Task: estimate the GFN1-xTB (tight binding) result for tetragonal SnSi4C5 [I-4, No. 82].
Answer: K0 193 GPa

Task: estimate the LDA result for tetragonal Al2SbAs [P-4m2, No. 115].
Answer: K0 64 GPa

Measurements on Si3N4 (P63/m) find a bulk modulus of 270 GPa (equation of state).
Task: estimate the PBE result for beta-Si3N4 (initial space group P63/m).
Answer: K0 233 GPa

Task: estimate the PET-OMAD-S (machine-learned potential) result for orthorhombic GaAlSb2 [Ima2, No. 46].
Answer: K0 48 GPa

As measured, Au (Fm-3m) has a bulk modulus of 173.2 GPa (300 K).
Q: What does PBE give for Au [Fm-3m]?
A: The K0 is 147 GPa.

Q: What does PET-OMAD-S+D3(BJ) (machine-learned potential) give for Ga2AlP3 [P3m1] (on the lattice of Ga2AlAs3)?
A: The K0 is 51 GPa.

Task: estimate the PET-MAD-S 1.6 (machine-learned potential) result for rhombohedral TaNb2ZrN4 [R3m, No. 160].
Answer: K0 238 GPa

Q: What does PET-OMAD-S (machine-learned potential) give for orthorhombic TaNbW2S8 [Cmmm, No. 65]?
A: The K0 is 129 GPa.

Q: What does PBE give for rhombohedral Mg2SnGeO6 [R3, No. 146]?
A: The K0 is 155 GPa.

Task: estimate the PBE result for NaLiCl2 [P4/mmm].
Answer: K0 27 GPa

Q: What does PET-OMAD-S (machine-learned potential) give for tetragonal YScGa4Al2N8 [I-4m2, No. 119]?
A: The K0 is 164 GPa.

Experiment gives Pd (Fm-3m) a bulk modulus of 195 GPa.
Task: estimate the PBEsol result for face-centered cubic Pd.
Answer: K0 205 GPa

Q: What does PBEsol give for rhombohedral MgZnSn2O6 [R3, No. 146]?
A: The K0 is 156 GPa.

Q: What does SevenNet-0 (machine-learned potential) give for monoclinic In2GeSnO7 [Cm, No. 8]?
A: The K0 is 98 GPa.

Task: estimate the PET-MAD-S 1.6 (machine-learned potential) result for rhombohedral Hg5S3Se2 [R3m, No. 160].
Answer: K0 50 GPa

Q: What does PET-MAD-S 1.6 (machine-learned potential) give for pyrite-type CdSe2 [Pa-3]?
A: The K0 is 52 GPa.

Experiment gives NbP (I41md) a bulk modulus of 207 GPa (synchrotron XRD in a diamond anvil cell).
Task: estimate the PET-OMat-S (machine-learned potential) result for hexagonal NbP [P-6m2, No. 187].
Answer: K0 184 GPa

Task: estimate the PET-OMat-S (machine-learned potential) result for TaAl [P4/mmm].
Answer: K0 153 GPa

Q: What does PBE give for rhombohedral PbSb2O6 [R3, No. 146]?
A: The K0 is 43 GPa.

Q: What does LDA give for cubic ScIn3N4 [Pm-3m, No. 221]?
A: The K0 is 197 GPa.

Q: What does PET-MAD-S 1.6 (machine-learned potential) give for cubic NaInGeF6 [F-43m, No. 216]?
A: The K0 is 35 GPa.

Q: What does PET-OMat-S (machine-learned potential) give for monoclinic Ir2PdNiGe4 [Pm, No. 6]?
A: The K0 is 146 GPa.

Task: estimate the MACE-MPA-0 (machine-learned potential) result for monoclinic TaNb3Sb4 [C2, No. 5].
Answer: K0 148 GPa

Task: estimate the PET-OMAD-S (machine-learned potential) result for monoclinic SnReTe4 [P2/m, No. 10] (remark: doubtful: it relaxed to a cell whose proportions differ from the given one's by over 8%).
Answer: K0 40 GPa